Crystal & Symmetry & measured & Theory & Theoretical band gap [eV] \\
\hline
Ca5Lu4O11 & C2/m & - & HSE06 & 5.12 \\
In$_4$SnTeSe$_4$ & R3m, no. 160 & - & r2SCAN+rVV10 & 0.45 \\
AgCu2I3 & Cmme & - & r2SCAN+rVV10 & 1.67 \\
KVO2 & I-42d & - & r2SCAN & 0.00 \\
NaC6 & P63/mmc & - & r2SCAN+rVV10 & 0.00 \\
Rh$_2$TeBr$_5$ & C2/m, no. 12 & - & an optimally tuned hybrid with spin-orbit coupling & 2.06 \\
Cs2CrI4 & P4/mmm & - & r2SCAN & 2.11 \\
N$_3$I & P2$_1$/m, no. 11 & - & HSE06 & 2.98 \\
CaCO$_2$(SO$_4$) & C2, no. 5 & - & HSE06 & 6.46 \\
AgInTe$_2$ & P-4m2, no. 115 & AgInTe2 (I-42d): band gap = 0.93 eV & HSE06 & 0.68 \\
Bi$_2$O$_2$(TeO$_3$) & Cmc2$_1$, no. 36 & Bi2O2(TeO3) (Aem2): band gap = 3.21 eV & HSE06 & 3.52 \\
B2 SrO & - & SrO (NaCl type, Fm-3m): band gap = 6.0 eV (approximate) & HSE06 & 4.33 \\
antifluorite K$_2$Se & Fm-3m, no. 225 & - & HSE06 & 3.06 \\
LiTl$_2$VBr$_6$ & C2/m, no. 12 & - & r2SCAN+rVV10 & 0.83 \\
Ag$_2$YBiS$_4$ & R-3m, no. 166 & - & r2SCAN & 1.12 \\
NaMnC$_4$Sb & Cmcm, no. 63 & - & r2SCAN+rVV10 & 0.00 \\